Simulation summary

[LDA] CsCl-type VFe: θD^el = 377.8 K
[r²SCAN] monoclinic Cd1 Mg2 O4 Zn1 in Pm: θD^el = 405.9 K
[PBEsol] L12-ordered Fe₃Pt: θD^el = 318.1 K
[optB88-vdW] anti-NiAs-type niobium nitride: θD^el = 690.7 K [measured: NbN (hexagonal epsilon-NbN, P63/mmc): Debye temperature = 738 K (ceramic, 300 K, from elastic constants, ultrasonic interferometry)]